DFT results

1. R8 Ge, -2.25% biaxial strain in the (11-20) plane: GFN1-xTB (tight binding) volume 21.8 Å³/atom; vs experimental value: unstrained Ge (Fd-3m): volume 22.64 Å³/atom (298 K, diffraction)
2. hafnium platinum sulfide HfPtS4 (P2/m, no. 10), -0.75% biaxial strain in the (100) plane: PET-MAD-S 1.6+D3(BJ) (machine-learned potential) volume 20.4 Å³/atom
3. Ag (Cmcm, no. 63): EAM (force field) volume 18.2 Å³/atom; vs experimental value: Ag (Fm-3m): volume 17.05 Å³/atom (293 K, diffraction)
4. Sn2ZrTiO6 (R3m): r²SCAN volume 13.6 Å³/atom
5. TiMoAl intermetallic (F-43m, no. 216): MACE-MPA-0 (machine-learned potential) volume 18.7 Å³/atom
6. molybdenum tin sulfide MoSnS4 (P-4m2, no. 115): PBEsol volume 18.7 Å³/atom
7. Ge3N4 (P31c, no. 159), -2% biaxial strain in the (0001) plane: r²SCAN volume 12.1 Å³/atom
8. GeTe (Pnma, no. 62): PET-OMat-S (machine-learned potential) volume 29.3 Å³/atom; vs experimental value: GeTe (Fm-3m): volume 27.27 Å³/atom (diffraction)
9. Cr2SbTe (P-6m2, no. 187), +1.2% biaxial strain in the (0001) plane: r²SCAN volume 22.6 Å³/atom
10. TiVCN (R3m, no. 160), -1.5% uniaxial strain along [0001]: LDA volume 8.8 Å³/atom
11. LiAlSn2O6 (Pmm2): PBE volume 12.6 Å³/atom
12. Co4HfZrSi4 (Cmmm), -1.5% biaxial strain in the (001) plane: PBEsol volume 12.8 Å³/atom
13. palladium telluride PdTe2 (P-3m1, no. 164), +2% uniaxial strain along [1-100]: MACE-MPA-0 (machine-learned potential) volume 25.6 Å³/atom; vs experimental value: unstrained PdTe2 (P-3m1): volume 23.90 Å³/atom (113 K, diffraction)
14. sodium erbium vanadium oxide Na3ErV2O8 (P21/c, no. 14): PBE+U volume 14.2 Å³/atom
15. Co3Pd2Ni3 intermetallic (Pm, no. 6), +2% biaxial strain in the (001) plane: PBE volume 12.5 Å³/atom
16. gallium gold antimonide GaAuSb (P4/nmm, no. 129): r²SCAN+rVV10 volume 23.2 Å³/atom
17. Ba2GaTaO6 (P4/mmm): r²SCAN volume 13.3 Å³/atom
18. tantalum tungsten molybdenum carbide TaW2Mo3C6 (P3m1, no. 156), -0.75% biaxial strain in the (0001) plane: r²SCAN volume 10.5 Å³/atom
19. Ta2CSi (R-3m, no. 166): PBEsol volume 13.8 Å³/atom
20. titanium chromium germanide TiCr2Ge6 (C222, no. 21), -1.5% biaxial strain in the (001) plane: PBE volume 14.5 Å³/atom
21. tungsten sulfide WS2 (Pnma, no. 62): LDA volume 17.6 Å³/atom; vs experimental value: WS2 (R3m): volume 17.74 Å³/atom (diffraction)
22. vanadium niobium oxide VNbO4 (Cmmm, no. 65): SevenNet-0 (machine-learned potential) volume 11.7 Å³/atom
23. lanthanum boride LaB6 (Pm-3m, no. 221): MACE-MPA-0 (machine-learned potential) volume 10.4 Å³/atom; vs experimental value: volume 10.26 Å³/atom (diffraction)
24. SnMgGe2Sb4 (Cm, no. 8), +1.5% uniaxial strain along [010]: LDA volume 25.3 Å³/atom
25. HfGe3O8 (P-4m2), at 12 GPa: PET-OMat-S (machine-learned potential) volume 11.0 Å³/atom
26. NiPd intermetallic (P-6m2, no. 187): PBE volume 13.4 Å³/atom
27. ZnPbSSe (P3m1, no. 156): PBEsol volume 26.8 Å³/atom
28. θ-CuGa2 (P4/mmm), +1.5% uniaxial strain along [110]: LDA volume 14.8 Å³/atom; vs experimental value: unstrained CuGa2 (P4/mmm): volume 15.59 Å³/atom (diffraction)
29. strontium zirconium niobium oxide Sr2ZrNbO6 (P4/mmm, no. 123): PBE volume 14.0 Å³/atom
30. Au3CuSn4 intermetallic (P2/m, no. 10), +3% uniaxial strain along [001]: PBEsol volume 21.6 Å³/atom
31. indium aluminum oxide InAlO3 (P63/mmc, no. 194): r²SCAN volume 10.9 Å³/atom
32. zirconium tantalum niobium nitride ZrTaNbN3 (Imm2, no. 44): PET-OMat-S (machine-learned potential) volume 11.3 Å³/atom